formula  symmetry  method  bulk modulus K [GPa]  experiment
AgCuAl2Te4  I-4  DFT-r2SCAN  52  -
rhombohedral Bi2Te3  R-3m  r²SCAN+rVV10  29  bulk modulus 32.5 GPa (alpha, rhombohedral tetradymite)
potassium digermanate  Cc  r²SCAN+rVV10  37  -
Y3ScO  Pm-3m  r²SCAN+rVV10  67  -
Cs8Au8CrI15Br8  P1  r²SCAN+rVV10  16  -
TiMnIr2  P4/mmm  DFT-r2SCAN  234  -
LaAc4Pt4  C2/m  DFT-r2SCAN  48  -
VCoSn4  I422  DFT-r2SCAN  88  -
Rh6CuIn5  Cmmm  DFT-r2SCAN  175  -
MnPtZn2  Pmmn  DFT-r2SCAN  140  -
BaAg2SiTe4  I222  DFT-r2SCAN  27  -
Sc2CuAl3  R-3m  DFT-r2SCAN  101  -
potassium tetraperoxotantalate  I-42m  r²SCAN+rVV10  43  -
Y2AlH2  I4/mmm  DFT-r2SCAN  74  -
Ba3W2O9  R-3c  r²SCAN+rVV10  85  -
PbTa3S6  P63/mcm  DFT-r2SCAN  72  -